{"formula": "ordered In0.5GaAl0.5O3", "sg": "R3", "case": "-4.5% uniaxial strain along [1-100]", "xc": "HSE06@PBE", "calculated VBM–CBM gap [eV]": 3.99}
{"formula": "ordered Sn0.5Ge0.5", "sg": "P63mc", "xc": "DFT (PBE)", "remark": "without LO-TO splitting", "highest phonon wavenumber at q = 0 (without LO–TO splitting) [cm^-1]": 225}
{"formula": "SnHfSi2O8", "sg": "Pmmm", "xc": "DFT (PBE)", "cell volume per atom [A^3/atom]": 10.5}
{"formula": "iron palladium", "sg": "Pm-3m", "xc": "revTPSS", "remark": "not the ground state", "cell volume per atom [A^3/atom]": 13.6}
{"formula": "Li2PbSbBi", "sg": "P4mm", "xc": "DFT (PBEsol)", "density [g/cm³]": 6.599, "mean NN distance [Å]": 2.906, "a [Å]": 4.075, "lattice constant c [Å]": 8.362, "⟨d⟩ from the Sb site to its 4 NNs [Å]": 2.836}
{"formula": "Cu2InGaO4", "sg": "P-3m1", "xc": "DFT (PBEsol)", "VRH shear modulus G [GPa]": 43.60, "isotropic Young's modulus in the Voigt–Reuss–Hill (VRH) scheme [GPa]": 118.9, "C11 [GPa]": 188.2, "C12 [GPa]": 86.26, "C13 [GPa]": 110.6}
{"formula": "ordered Ba0.5Ca0.5HfO3", "sg": "P4/mmm", "case": "at 3 GPa", "xc": "r2SCAN meta-GGA", "cell volume per atom [A^3/atom]": 13.9}
{"formula": "ordered Mg0.5Hg0.5Te5", "sg": "C2/m", "xc": "DFT (PBEsol)", "density of electronic states g(E) within roughly 0.4 eV on either side of the Fermi level [states/eV per atom]": 0.332}
{"formula": "ordered Hf0.5Zr0.5O2", "sg": "P-4m2", "case": "+1.6% biaxial strain in the (001) plane, other dimensions held", "xc": "DFT-LDA", "electron effective mass m* [m_0]": 0.81}
{"formula": "hcp Mg", "sg": "P63/mmc", "case": "at 1.5 GPa", "xc": "RPBE", "ρλ along the c-axis [10⁻¹⁶ Ω m²]": 9.212}
{"formula": "Hg2SeTe", "sg": "Pmc21", "xc": "DFT (PBEsol)", "E_f [eV/atom]": -0.16}
{"formula": "AuCuSn8", "sg": "C222", "case": "+0.5% biaxial strain in the (001) plane", "xc": "DFT (PBE)", "remark": "doubtful", "mean in-plane stress σ∥ (positive = tensile) [GPa]": 0.426}
{"formula": "Ga2Al2As3Bi", "sg": "Pm", "case": "+1% uniaxial strain along [100]", "xc": "DFT (PBE)", "longest Al bond length in the first coordination shell [Å]": 2.692}
{"formula": "ordered Ga0.6Al0.4P0.8As0.2", "sg": "Cm", "case": "+3% uniaxial strain along [001]", "xc": "HSE06@PBE", "calculated direct band gap [eV]": 2.446}
{"formula": "ordered In0.5Ga0.25Al0.25As", "sg": "Pm", "xc": "revTPSS", "remark": "doubtful: it includes the strain energy of another functional's geometry", "E_f [eV/atom]": -0.26}
{"formula": "CoPt2NiSi4", "sg": "Pm", "xc": "DFT (PBEsol)", "E_f [eV/atom]": -0.66}
{"formula": "CoNiSi2", "sg": "P4/mmm", "xc": "DFT (PBEsol)", "E_f [eV/atom]": -0.45}
{"formula": "ordered AlP0.75As0.25", "sg": "I-42m", "case": "-1% biaxial strain in the (001) plane", "xc": "HSE06@PBE", "calculated direct band gap [eV]": 2.244}
{"formula": "wurtzite cadmium telluride", "case": "+1.6% biaxial strain in the (0001) plane", "xc": "DFT (PBE)", "cell volume per atom [A^3/atom]": 36.6, "expt.": "unstrained CdTe (F-43m): volume 34.01 Å³/atom (diffraction)"}
{"formula": "ZrNBr", "case": "sheet, +2% biaxial strain in its plane", "xc": "RPBE", "calculated direct band gap [eV]": 1.911}
{"formula": "TaTi2SnSe8", "sg": "P2/m", "case": "+2.25% shear strain between [100] and [010]", "xc": "PBE+D3(BJ)", "mean NN distance [Å]": 2.579, "min. Sn–1NN distance [Å]": 2.691, "longest Sn bond length in the first coordination shell [Å]": 2.727}
{"formula": "actinium nitride", "sg": "P63mc", "xc": "DFT-LDA", "calculated VBM–CBM gap [eV]": 0.00}
{"formula": "B2 nickel monoaluminide", "case": "+1.6% biaxial strain in the (111) plane", "xc": "DFT (PBEsol)", "density of electronic states g(E) within roughly 0.2 eV on either side of the Fermi level [states/eV per atom]": 0.419, "mean carrier speed at the Fermi energy [10⁵ m/s]": 7.288, "total energy per atom referenced to zero strain [meV atom⁻¹]": 6.837, "mean in-plane stress σ∥ (positive = tensile) [GPa]": 5.806}
{"formula": "YScAlN3", "sg": "P3m1", "xc": "DFT (PBEsol)", "density [g/cm³]": 4.997, "mean NN distance [Å]": 2.209, "a [Å]": 3.179, "lattice constant c [Å]": 7.701, "⟨d⟩ from the Al site to its 6 NNs [Å]": 2.148}
{"formula": "B3 zirconium carbide", "xc": "DFT-LDA", "cell volume per atom [A^3/atom]": 15.6, "expt.": "ZrC (Fm-3m): volume 12.98 Å³/atom (298 K, diffraction)"}
{"formula": "Na2InScF6", "sg": "Fm-3m", "xc": "DFT (PBEsol)", "cell volume per atom [A^3/atom]": 17.9}
{"formula": "Cd2Mn3O8", "sg": "C2/m", "case": "+1.5% biaxial strain in the (010) plane", "xc": "DFT-LDA", "a [Å]": 10.78, "b-axis length [Å]": 5.660, "lattice constant c [Å]": 4.934, "density [g/cm³]": 6.052, "mean NN distance [Å]": 1.915, "min. O–1NN distance [Å]": 1.827, "expt.": "Cd2Mn3O8 (C2/m): a = 10.8, b = 5.8, c = 4.93 Å (powder X-ray diffraction, on the paper's own axes)"}
{"formula": "ordered AlTe0.5Se0.25S0.25", "sg": "P3m1", "case": "at 0.5 GPa", "xc": "PBE+D3(BJ)", "lowest zone-centre optic mode frequency (negative when imaginary) [cm^-1]": 26.11}
{"formula": "NaPd3", "sg": "I4/mmm", "case": "+3% biaxial strain in the (001) plane", "xc": "DFT (PBE)", "density of electronic states g(E) within roughly 0.2 eV on either side of the Fermi level [states/eV per atom]": 1.281, "mean carrier speed at the Fermi energy [10⁵ m/s]": 1.826}
{"formula": "Cu3Zn2Al5", "sg": "Cm", "case": "-1.2% uniaxial strain along [001]", "xc": "DFT-LDA", "density of electronic states g(E) within roughly 0.2 eV on either side of the Fermi level [states/eV per atom]": 0.234, "total energy per atom referenced to zero strain [meV atom⁻¹]": 0.618, "σ (uniaxial, tension positive) [GPa]": -1.228}
{"formula": "Ni6CuO8", "sg": "Fm-3m", "xc": "PBE+U", "cell volume per atom [A^3/atom]": 9.8}
{"formula": "silicon carbide", "sg": "R-3m", "case": "-1.6% uniaxial strain along [11-20]", "xc": "DFT (PBE)", "total energy per atom referenced to zero strain [meV atom⁻¹]": 3.963, "σ (uniaxial, tension positive) [GPa]": -7.197}